We ran r2SCAN+rVV10 on Y2CTe (P63/mmc) and found that its formation energy from the elements is -1.1 eV per atom.
We ran DFT-r2SCAN on LiRhAl2 (P-3m1) and found that its volume is 15 Å^3/atom. Experiment gives LiRhAl2 (Fm-3m) a volume of 13.35 Å³/atom (diffraction).
When rhombohedral Sr3SiN3 (No. 148) is calculated with DFT-r2SCAN, the bulk modulus is 74 GPa.
We ran r2SCAN+D4 on tetragonal GeTa52Se27 (No. 79) and found that its volume is 25 Å^3/atom.
When cubic ErTmAu2 (No. 225) is calculated with DFT-r2SCAN, the bulk modulus is 103 GPa.
When tetragonal Ti8Pt8Ge4Si3Sb (No. 119) is calculated with DFT-r2SCAN, the Wulff-averaged surface energy is 1.59 J/m^2, the degree of flatness of the equilibrium particle shape is 1, the elongation of the Wulff polyhedron is 1, the equilibrium crystal shape (ECS) sphericity Ψ is 0.90 and the formation energy at a particle size of 5 nm is -0.732 eV per atom.
When orthorhombic Mg3Sc7N9 (No. 38) is calculated with DFT-r2SCAN, the formation energy from the elements is -1.7 eV per atom.
We ran r2SCAN+rVV10 on CsHf8Nb8Si16Sb9Te7 (Cm) and found that its net spin moment is 0.0 μ_B/atom.
We ran r2SCAN+rVV10 on the (001) surface of Ba4Hf3O9F2 (P4/nmm) (against: CdTe) and found that its ionization potential (semilocal DFT) is 3.67 eV and its E_vac − E_CBM (semilocal DFT) is -0.14 eV.
When monoclinic KNbTe2 (No. 8) is calculated with DFT-HSE06, the theoretical direct band gap is 1.13 eV and the theoretical band gap including spin-orbit coupling is 0.97 eV.
We ran r2SCAN+rVV10 on the triclinic SnNb2SeS4 (001) surface (No. 2) and found that its specific surface energy is 0.2 J/m^2.
We ran r2SCAN+rVV10 on the tetragonal SrAg2GeS4 (001) surface (No. 121) and found that its specific surface energy is 0.5 J/m^2.
When Rb4MgO3 (P-1) is calculated with DFT-HSE06, the theoretical direct band gap is 3.61 eV and the theoretical band gap including spin-orbit coupling is 3.58 eV.
When Ca2Sn2SeS3 (I4/mmm) (face: (0 0 1)) is calculated with r2SCAN+rVV10, the contribution of {001} to the surface area of the equilibrium crystal shape (ECS) is 15 %.
When orthorhombic SrBi2O4 (No. 62) is calculated with a learned potential, on slabs that it relaxed and DFT didn't, the ⟨γ⟩_Wulff (MLIP-relaxed slabs, not DFT-relaxed) is 0.58 J/m^2, the surface area share of the dominant form in the equilibrium morphology (slabs relaxed by ML potential, not DFT) is 32 %, the flatness of the equilibrium crystal shape from slabs relaxed with a machine-learning potential rather than DFT is 1.02, the elongation of the Wulff construction from slabs optimized with a machine learning interatomic potential but not with DFT is 1.07 and the Wulff shape sphericity (MLIP-relaxed slabs, no DFT relaxation) is 0.92.
When orthorhombic Ga3Sb2As (No. 36) is calculated with r2SCAN+rVV10, the net spin moment is 0.0 μ_B/atom.
We ran r2SCAN, with the LDA for the positron on MnP-type palladium monogermanide (No. 62) and found that its positron lifetime in the defect-free lattice is 134 ps.
We ran DFT (LDA) on NdCu4P2 (Pnnm) and found that its bulk modulus is 148 GPa.
When trigonal Mg4In4SiTe12 (No. 143) is calculated with r2SCAN+rVV10, the ρ_calc is 5.02 g/cm³, the ΔE vs. competing phases is 42 meV atom⁻¹ and the atomisation energy per atom is 3.09 eV per atom.
We ran the study of doping limits (r2SCAN, against HSE06's band edges) on MgSe (P63/mmc) and found that its lowest Fermi level attainable by p-type doping, referenced to the VBM is -0.04 eV, its n-type dopability limit below the conduction-band minimum (CBM) is -0.05 eV and its larger of the doping-limit offsets EC − E_lim(n) and E_lim(p) − EV is -0.04 eV.
When trigonal Fe12CN2 (No. 149) is calculated with DFT-r2SCAN, the ρ_calc is 7.31 g/cm³, the ΔE vs. competing phases is 117 meV atom⁻¹, the atomisation energy per atom is 4.82 eV per atom and the density of states at the Fermi level is 0.75 per eV per atom.
We ran DFT-r2SCAN on a neutral vacant N site in cubic Si3B2N6 (No. 217) and found that its total magnetic moment change ΔM upon vacancy formation is 1 Bohr magnetons.
When the orthorhombic Cu2SnTe3 (010) surface (No. 44) is calculated with r2SCAN+rVV10, the specific surface energy is 0.4 J/m^2.
When Mn2Cr5SbO12 (P-3m1) is calculated with r2SCAN+U, the volume is 11 Å^3/atom.